First-principles data

rhombohedral CdAlSbSe (R3m) | r²SCAN+rVV10, without spin-orbit coupling, over all directions | electron effective mass m* 0.14 m_0
ZrRuAs (P-62m) | r2SCAN | ρ_calc 9.02 g/cc | energy above the lowest-energy combination of other phases 7 meV per atom | E_coh 5.89 eV per atom | density of states at the Fermi energy 0.79 per eV per atom
EuGe2-type BaSi2 | r²SCAN+rVV10 | bulk modulus 57 GPa [expt.: BaSi2 (Pnma): bulk modulus = 27.9 GPa]
triclinic Bi8In4CrNb3O28 (P1) | r2SCAN | bulk modulus 84 GPa
ZrPd4Au4 (I4/mmm), (110) surface | RPBE | E_ads(H) from RPBE 0.09 eV
rhombohedral Cd4TeS3 (R3m) | QSGW | minimum direct band gap (QSGW) 1.37 eV
rhombohedral Sc4HfN5 (R-3m) | r2SCAN | ρ_calc 6.23 g/cc | E_coh 6.81 eV per atom | density of states at the Fermi energy 0.131 per eV per atom
Mo5As4 (I4/m) | r²SCAN+rVV10 | atomic volume 16.8 Å3/atom
triclinic Ca7PbZn24O32 (P1), non-spin-polarized | B3LYP | ρ_calc 4.89 g/cc
monoclinic Ta2NiGe (P21/m) | r2SCAN | net magnetization 0.00 μB/atom
monoclinic TmV3O9 (C2/c) | r²SCAN+U | atomic volume 17.8 Å3/atom
hexagonal Ta2GaB (P63/mmc), non-spin-polarized | r2SCAN | atomic volume 14.8 Å3/atom